Calculations on Pb2GaNbO6 (space group P4/mmm) with HSE06 hybrid DFT (remark: doubtful: it includes the strain energy of another functional's geometry) yield a ΔHf of -1.91 eV per atom.
Calculations on AuSnBi (space group F-43m) with PET-OMat-S (machine-learned potential) yield a ΔHf of -0.08 eV per atom.
Calculations on GePtO4 (space group I41md) with r2SCAN meta-GGA yield a ΔHf of -1.22 eV per atom.
With r2SCAN+SOC, we obtain for Sb2Te2Se (space group Immm) a ΔHf of -0.10 eV per atom.
With DFT (PBEsol), we obtain for Cd2AlBiO6 (space group R3) a ΔHf of -1.49 eV per atom.
With PET-OMAD-S (machine-learned potential), we obtain for Ga3PAsSb (space group C222_1) a ΔHf of -0.26 eV per atom.
Calculations on Pb3Ge5 (space group R3m) with rSCAN (remark: doubtful: it includes the strain energy of another functional's geometry) yield a ΔHf of 0.20 eV per atom.
With HSE06 hybrid DFT, we obtain for delafossite CuGaO2 (space group R-3m) a ΔHf of -1.43 eV per atom.
With optPBE-vdW, we obtain for L12 Pt3Sn a ΔHf of -0.35 eV per atom. In the lab, it shows a formation enthalpy of -200.8 kJ/mol (298 K, direct calorimetry).
Calculations on MgBi2Te4 (space group R-3m) with HSE06+D3(BJ) yield a ΔHf of -0.47 eV per atom.
Calculations on ordered Sr0.75Ca0.25Se (space group Cmmm) with HSE06 hybrid DFT yield a ΔHf of -2.24 eV per atom.
With DFT-LDA, we obtain for SrFe2Sb2 (space group P-3m1) a ΔHf of -0.13 eV per atom.
Calculations on Ag3Tl3TeSe5 (space group Cm) with DFT (PBEsol) yield a ΔHf of -0.13 eV per atom.
Calculations on Mg2MnI6 (space group C2/m) with rVV10 yield a ΔHf of -1.18 eV per atom.
Calculations on MgCdHgTe3 (space group P3m1) with PBEsol+D3 (remark: doubtful: it includes the strain energy of another functional's geometry) yield a ΔHf of -0.37 eV per atom.
Calculations on Ga6AlP5As2 (space group R3m) with BEEF-vdW (remark: doubtful: it includes the strain energy of another functional's geometry) yield a ΔHf of -0.41 eV per atom.
Calculations on potassium hexafluoroiodate (space group R-3) with DFT-LDA (remark: doubtful: it includes the strain energy of another functional's geometry) yield a ΔHf of -2.21 eV per atom.
With r2SCAN meta-GGA, we obtain for Li2SnGeS4 (space group I-42m) a ΔHf of -0.88 eV per atom.
With DFT (PBEsol), we obtain for RbTlS (space group R3m) a ΔHf of -0.70 eV per atom.
Calculations on NiInSn (space group I4/mmm) with HSE06 hybrid DFT yield a ΔHf of -0.18 eV per atom.
With r2SCAN+D3(BJ), we obtain for TiRhSi (space group P6_3/mmc) a ΔHf of -0.95 eV per atom.
With DFT (PBEsol), we obtain for K3Lu3SeS5 (space group P31m) a ΔHf of -1.82 eV per atom.
With AM05, we obtain for IrRuCu2Al4 (space group P3m1) (remark: doubtful: it includes the strain energy of another functional's geometry) a ΔHf of -0.36 eV per atom.
With DFT (PBEsol), we obtain for HfZr2CN2 (space group Imm2) a ΔHf of -1.64 eV per atom.